{"formula": "rubidium tungstate", "sg": "C2/m, #12", "experiment": "volume = 20.38 Å³/atom (diffraction)", "xc": "DFT-r2SCAN", "volume per atom [Å³ per atom]": 20.4}